Computed values

* Y2Sc2Tl2O (I4/mmm): HSE calculated band gap 0.00 eV
* ScAlN2 (Pna21): HSE06, without spin-orbit coupling calculated photodiode band gap 4.30 eV
* orthorhombic Al2InN3 (Cmc21): r²SCAN volume per atom 11.9 Å^3/atom
* orthorhombic Sc3As2S (Immm): GGA-PBEsol formation energy -1.64 eV per atom
* monoclinic MoCaN3 (C2/m): G0W0 with spin-orbit coupling calculated band gap 1.72 eV
* zinc-blende ZnTe: r2SCAN with spin-orbit coupling r2SCAN+SOC band gap 1.52 eV [experimental value: band gap = 2.3 eV (zincblende)]
* trigonal Mg2CaAs2 (P-3m1): r2SCAN, without spin-orbit coupling, over all directions average electron effective mass 0.41 m0
* monoclinic FeMnSi2 (P21): r2SCAN+DMFT at 600 K with a fixed double counting, paramagnetic, from the conductivity under 0.5 eV ħω_p (DMFT, σ(ω) integrated from 0 to 0.5 eV) 2.70 eV
* LiSrVF6 (P-31c): r²SCAN (remark: the magnetic order is undecided) total magnetic moment per atom 0.22 μB/atom
* monoclinic BeHg2Te3 (Cc): r2SCAN+rVV10 ρ 7.33 g/cc, decomposition energy ΔEd (compound minus competing phases) 17 meV atom⁻¹, energy of cohesion 2.37 eV per atom
* orthorhombic InNaTe2 (Ibam), no spin: r2SCAN+rVV10 volume per atom 30.9 Å^3/atom [experimental value: InNaTe2 (I4/mcm): volume = 31.53 Å³/atom (diffraction)]
* monoclinic SnZnCu2Te2Se2 (C2): r2SCAN+rVV10 formation energy -0.34 eV per atom
* orthorhombic TlAsO2 (Pca21): r2SCAN+rVV10 incompressibility 25 GPa
* hexagonal Ta2Ba4O9 (P63/m): Boltzmann equation in the hybrid HSE06 off-diagonal share of the lattice thermal conductivity at 300 K in an HSE06 BTE calculation 38.40 %, κL,max/κL,min (HSE06, 300 K) 1.39, lowest principal lattice thermal conductivity κ_lat at T = 300 K with the HSE06 hybrid functional 0.76 W/m·K, mean phonon Γ/ω (HSE06, 300 K) 7.5 %, direction-averaged lattice thermal conductivity κ_lat at 300 K from the HSE06 phonon BTE 0.96 W/m·K
* tetragonal HgMgSi2P4 (I-4): DD-RSH-CAM with spin-orbit coupling calculated Eg^dir − Eg (DD-RSH-CAM) 0.00 eV
* 2H-silver ferrite (P63/mmc): r2SCAN+U volume per atom 12.5 Å^3/atom [experimental value: AgFeO2 (R-3m): volume = 12.39 Å³/atom (diffraction)]
* monoclinic Al3BN4 (Cm): HSE06 with spin-orbit coupling where it matters, averaged at 300 K, over all directions direction-averaged hole mass from HSE06 1.31 m0
* LiAl(CN2)2 (Pbcn): AMSET (on r2SCAN's bands) μe in the photodiode 27.9 cm2/V·s, hole mobility in the photodiode 6.8 cm2/V·s
* tetragonal TaHfN (P4/nmm), (001) face: GGA-PBEsol work function Φ 3.13 eV
* WAl4 (Cmmm): GGA-PBEsol total magnetic moment per atom 0.00 μB/atom
* monoclinic Rh3Ge5 (P21/c): r²SCAN rigidity modulus 70 GPa, Young's modulus 181 GPa
* monoclinic V3Sr2O8 (C2/m): r2SCAN+U incompressibility 118 GPa
* orthorhombic CuAsSe2 (Pnma): the Wannier-Mott model (on r2SCAN's masses and permittivity) Eb (Wannier-Mott) 0.010 eV, a_exc (Wannier-Mott) 43.6 angstrom
* Nb3Ge2 (P4/mbm): r²SCAN formation energy -0.49 eV per atom